Computed values

1. hexagonal CaY4Si3O13 (#173): r2SCAN (remark: without LO-TO splitting) highest zone-center phonon frequency 1049 cm-1
2. Ca2TaN3 (Cmce): r2SCAN (remark: has imaginary modes; without LO-TO splitting) highest zone-center phonon frequency 986 cm-1
3. monoclinic silver magnesium zirconium fluoride (Ag2MgZr2F14) (#12): r2SCAN (remark: without LO-TO splitting) highest zone-center phonon frequency 633 cm-1
4. orthorhombic Ag(O2)F (#63): r2SCAN+rVV10 (remark: without LO-TO splitting) highest zone-center phonon frequency 1497 cm-1
5. rhombohedral cobalt orthogermanate (Co2GeO4) (#166): r2SCAN+U (remark: without LO-TO splitting) highest zone-center phonon frequency 745 cm-1; vs observed: Co2GeO4 (cubic normal spinel, Fd-3m): highest zone-centre phonon = 760 cm⁻¹ (ceramic, 300 K, micro-Raman)
6. orthorhombic magnesium gallium tantalum nitride (Mg2GaTaN4) (#31): r2SCAN (remark: without LO-TO splitting) highest zone-center phonon frequency 833 cm-1
7. Ba3NiRu2O9 (P63/mmc): r2SCAN+U (remark: without LO-TO splitting) highest zone-center phonon frequency 749 cm-1
8. tetragonal Zn2TeSe (#115): r2SCAN+rVV10 (remark: without LO-TO splitting) highest zone-center phonon frequency 196 cm-1
9. orthorhombic selenium monosulfide (SeS) (#19): r2SCAN+rVV10 (remark: without LO-TO splitting) highest zone-center phonon frequency 393 cm-1
10. triclinic nickel vanadium oxide (NiVO3) (#2): r2SCAN+U (remark: without LO-TO splitting) highest zone-center phonon frequency 712 cm-1
11. tetragonal Sr2Ca2BiSbO (#107): r2SCAN+rVV10 (remark: without LO-TO splitting) highest zone-center phonon frequency 298 cm-1
12. orthorhombic scandium germanide (Sc2Ge3) (#71): r2SCAN (remark: has imaginary modes; without LO-TO splitting) highest zone-center phonon frequency 276 cm-1
13. rhombohedral silver niobium oxide (Ag2Nb4O11) (#167): r2SCAN (remark: has imaginary modes; without LO-TO splitting) highest zone-center phonon frequency 850 cm-1
14. K2PtC2 (P-3m1): r2SCAN (remark: without LO-TO splitting) highest zone-center phonon frequency 1852 cm-1; vs observed: highest zone-centre phonon = 1840 cm⁻¹ (powder, Raman)
15. α-tungsten monoboride: r2SCAN (remark: without LO-TO splitting) highest zone-center phonon frequency 648 cm-1
16. hexagonal intermetallic LaCdTl (#194): r2SCAN (remark: has imaginary modes; without LO-TO splitting) highest zone-center phonon frequency 139 cm-1